Task: estimate the GW (G0W0@PBE) result for MgPb2S2Se in P3m1, No. 156.
Answer: calculated smallest direct gap 2.343 eV

Task: estimate the DFT (r2SCAN) result for Cu2Fe2O3 in I4_1/amd, No. 141.
Answer: net moment 0.00 μB/atom

Q: What does PET-OMAD-S (machine-learned potential) give for SiSn in Pm-3m?
A: The energy of formation is 0.37 eV/atom.

Q: What does RPBE give for ZnN2 in I4/mmm, No. 139?
A: The volume is 21.2 Å³/atom.

Q: What does DFT (PBEsol) give for Mn3PtAu2Sb3 in P3m1, No. 156 (in the unit cell of Mn3PtNi2Sb3)?
A: The net moment is 1.43 μB/atom.

Task: estimate the GW (G0W0@PBEsol) result for magnesium silicon nitride (MgSiN2) in R3m, No. 160.
Answer: calculated band gap 2.95 eV
In the lab, MgSiN2 (Pna21) shows a band gap of 5.6 eV (X-ray emission and absorption).

Task: estimate the vdW-DF-C09 result for Ba2ZrPbO6 in P4/mmm, No. 123 (+1% (110) biaxial strain).
Answer: energy relative to the unstrained cell 2.872 meV/atom and mean in-plane stress, positive in tension 2.905 GPa

Task: estimate the DFT (PBEsol) result for Ti3VAl2C2 in P3m1, No. 156 (under biaxial strain of +2% in the (0001) plane, other dimensions fixed).
Answer: density of states within about 0.2 eV of the Fermi level 0.462 states/eV per atom, energy relative to the unstrained cell 11.29 meV/atom and mean in-plane stress, positive in tension 6.651 GPa

Task: estimate the DFT (PBEsol) result for Pt4Au3Ag2Sn3 in P-3m1, No. 164.
Answer: energy of formation -0.17 eV/atom

Q: What does HSE06@PBE give for strontium magnesium tungstate (Sr2MgWO6) in I4/m, No. 87?
A: The calculated smallest direct gap is 4.938 eV.
In experiments on it, the band gap is 3.6 eV (powder, diffuse reflectance).

Q: What does DFT-LDA give for PZT 50/50 (Pb2ZrTiO6) in Pmm2, No. 25 (remark: without LO-TO splitting)?
A: The top optical phonon is 741 cm-1.

Q: What does DFT (PBE) give for In2AlN3 in P6_3mc, No. 186?
A: The lowest optical phonon at the zone centre (negative if imaginary) is 52.25 cm⁻¹.